DFT results

r²SCAN predicts that cubic NiTa$_2$ (Fm$\bar{3}$m, cubic) has a volume of 17.3 Å³ per atom. Measurements on NiTa2 (I4/mcm) find a volume of 15.69 Å³/atom (diffraction). PET-OMat-S (machine-learned potential) predicts that cubic TaZr (Pm$\bar{3}$m, cubic) has a volume of 20.4 Å³ per atom. PET-OMAD-S+D3(BJ) (machine-learned potential) gives SnSi3O8 (P3) (at 1.5 GPa) a volume of 16.4 Å³ per atom. PBE predicts that IrV2NbO8 (C2/m) has a volume of 10.8 Å³ per atom.